Formula; Symmetry; Method; Formation enthalpy [eV per atom]; experiment
B2 RuSc; -; BEEF-vdW; -0.56; formation enthalpy = -89 kJ/mol (powder, direct synthesis calorimetry)
Cu12Sb4S13; I-43m; r²SCAN+D3; -0.30; formation enthalpy = -929 kJ/mol (at 298 K, by electromotive force measurements)